Task: estimate the r2SCAN50 result for RbB3S5 (space group P1).
Answer: computed energy gap 6.24 eV

Task: estimate the vdW-DF-cx result for Ge1 N8 Si4 Sn1 (space group I-4, No. 82).
Answer: mean atomic volume 10.9 Å^3/atom

Task: estimate the MACE-MPA-0 (machine-learned potential) result for In5GaSb6 (space group C222) (+3% biaxial strain in the (010) plane, other dimensions held).
Answer: strain energy 16.76 meV atom⁻¹ and mean biaxial stress (tension positive) 2.410 GPa

Task: estimate the GFN1-xTB (tight binding) result for Cu6 Pt1 (space group R-3, No. 148).
Answer: mean atomic volume 14.3 Å^3/atom

Q: What does r2SCAN meta-GGA give for Br2 Li5 N1 (space group Immm, No. 71) ((001) in-plane biaxial strain of +1.5%)?
A: The mean atomic volume is 17.4 Å^3/atom.

Q: What does v2-sregTM give for VSe (space group P63/mmc) (remark: not the ground state)?
A: The total magnetic moment per atom is 1.41 μB/atom.

Q: What does rev-vdW-DF2 give for Hf2 S5 Se3 Ti2 (space group Pm, No. 6)?
A: The density of states N(E) averaged over approximately E_F ± 0.4 eV is 0.222 states/eV per atom.

Task: estimate the HSE06 hybrid DFT result for As1 Lu2 Te1 (space group P63/mmc, No. 194) (remark: without LO-TO splitting).
Answer: ω_max(Γ) 204 cm⁻¹

Task: estimate the DFT (PBEsol) result for K1 N5 O2 Si1 (space group P21/c, No. 14).
Answer: bulk modulus B_0 14 GPa

Q: What does DFT (PBEsol) give for CoPt6Fe5 (space group Cmmm) (at 5 GPa)?
A: The unit-cell edge length a is 3.767 Å, the cell length b is 11.31 Å, the c is 7.366 Å, the crystallographic density D_x is 15.97 g/cc, the average nearest-neighbor distance ⟨d_NN⟩ is 2.621 Å and the smallest first-neighbour distance of cobalt is 2.623 Å.

Q: What does r2SCAN+D3(BJ) give for titanium diselenide (TiSe2) (space group R-3m, No. 166)?
A: The mean atomic volume is 23.9 Å^3/atom.
In the lab, TiSe2 (P-3m1) shows a volume of 21.80 Å³/atom (diffraction).

Task: estimate the PET-OMat-S (machine-learned potential) result for C2 Cd2 Hf1 V3 (space group P3m1, No. 156).
Answer: enthalpy of formation -0.34 eV/atom

Task: estimate the r2SCAN+D3(BJ) result for C18H12AgS12 (space group P-1, No. 2).
Answer: mean atomic volume 12.7 Å^3/atom

Task: estimate the DFT (PBEsol) result for Cu1 Sr1 (space group R-3m, No. 166).
Answer: density of states N(E) averaged over approximately E_F ± 0.2 eV 0.560 states/eV per atom and average v_F 4.771 10⁵ m/s

Task: estimate the HSE06 hybrid DFT result for Au1 P1 Sn1 (space group C2, No. 5) (remark: doubtful: it includes the strain energy of another functional's geometry).
Answer: enthalpy of formation -0.10 eV/atom

Task: estimate the r2SCAN meta-GGA result for Ba1 Cu1 Se1 Te2 Y1 (space group Cmc21, No. 36).
Answer: electron effective mass 0.57 m_e